Calculated properties

| Formula | Symmetry | System | Method | Result | observed |
|---|---|---|---|---|---|
| trigonal CaCd$_2$P$_2$ | P$\bar{3}$m1, #164 | +0.8% uniaxial strain along [11-20] | MACE-MPA-0 (machine-learned potential) | average volume per atom 23 Å3/atom | unstrained CaCd2P2 (P-3m1): volume 22.28 Å³/atom (diffraction) |
| tetragonal BaSrTi$_2$O$_6$ | P4/mmm, #123 | - | PBE0 | calculated E$_g$^dir 4.073 eV | BaSrTi2O6 (alloy, Pm-3m): smallest direct gap 3.96 eV (film, optical transmittance) |